formula; symmetry; case; experimental value; theory; remark; result
siderite (FeCO3); R-3c; -; ordered moment 5 μB (calcite type, for Fe, neutron diffraction); revTPSS; -; "density of states within about 0.2 eV of the Fermi energy 0.806 states/eV per atom; spin polarization near the Fermi level -100 %; maximum site-projected spin moment 3.600 μB"
MnWF6; R-3; -; -; DFT (PBE); -; "density of states within about 0.2 eV of the Fermi energy 0.825 states/eV per atom; spin polarization near the Fermi level -100 %; maximum site-projected spin moment 4.517 μB"
PbCdH4; P4/mmm; at a pressure of 8 GPa; -; WC; -; density of states within about 0.2 eV of the Fermi energy 0.093 states/eV per atom
Ni; Fm-3m; -; ordered moment 0.62 μB (for Ni, neutron scattering); DFT (PBEsol); -; "density of states within about 0.2 eV of the Fermi energy 1.631 states/eV per atom; mean magnitude of the group velocity on the Fermi surface 2.927 10⁵ m/s; spin polarization near the Fermi level -79.40 %; maximum site-projected spin moment 0.674 μB"
TiV2; Fd-3m; +1.5% [111] uniaxial strain; -; r2SCAN meta-GGA; -; "density of states within about 0.2 eV of the Fermi energy 2.640 states/eV per atom; total energy per atom referenced to zero strain -0.772 meV per atom; uniaxial tensile stress (negative in compression) -0.870 GPa"
Cu2CdSnO4; P-3m1; at a pressure of 4 GPa; -; r2SCAN meta-GGA; -; "density of states within about 0.2 eV of the Fermi energy 0.311 states/eV per atom; spin polarization near the Fermi level -67.18 %; maximum site-projected spin moment 0.195 μB"
Li3Ag; I4/mmm; -; -; r2SCAN meta-GGA; -; density of states within about 0.2 eV of the Fermi energy 0.342 states/eV per atom
WN; P63/mmc; +1.5% uniaxial strain along [1-100]; -; DFT (PBE); -; "density of states within about 0.2 eV of the Fermi energy 0.323 states/eV per atom; total energy per atom referenced to zero strain 3.598 meV per atom; uniaxial tensile stress (negative in compression) 7.867 GPa"
δ-TaN; Fm-3m; -; -; r2SCAN meta-GGA; doubtful; density of states within about 0.2 eV of the Fermi energy 0.366 states/eV per atom
Li2PbSi; P63/mmc; -; -; DFT (PBE); doubtful; density of states within about 0.2 eV of the Fermi energy 0.359 states/eV per atom
simple cubic tin; -; -; -; rev-vdW-DF2; doubtful; "density of states within about 0.2 eV of the Fermi energy 0.600 states/eV per atom; mean magnitude of the group velocity on the Fermi surface 13.08 10⁵ m/s"
HfCoGe2Si2; R3m; -3% biaxial strain in the (11-20) plane, other dimensions held; -; AM05; -; "density of states within about 0.2 eV of the Fermi energy 0.252 states/eV per atom; total energy per atom referenced to zero strain 32.55 meV per atom; ⟨σ∥⟩ (tension positive) -11.78 GPa"
NbZrN2; P3m1; +0.75% shear strain between [0001] and [1-100]; -; vdW-DF; -; "density of states within about 0.2 eV of the Fermi energy 0.738 states/eV per atom; mean magnitude of the group velocity on the Fermi surface 2.770 10⁵ m/s; total energy per atom referenced to zero strain 0.095 meV per atom; shear component of the stress tensor 0.285 GPa"
WTiSSe3; P3m1; +3% equibiaxial strain in (0001); -; DFT-LDA; -; "density of states within about 0.2 eV of the Fermi energy 0.236 states/eV per atom; total energy per atom referenced to zero strain 22.92 meV per atom; ⟨σ∥⟩ (tension positive) 6.013 GPa"
Sr2SbNbO6; Pmm2; -; -; rev-vdW-DF2; -; density of states within about 0.2 eV of the Fermi energy 0.162 states/eV per atom
Ti2P2As3I3; Cm; +3% uniaxial strain along [010], other dimensions held; -; DFT (PBE); -; density of states within about 0.2 eV of the Fermi energy 0.439 states/eV per atom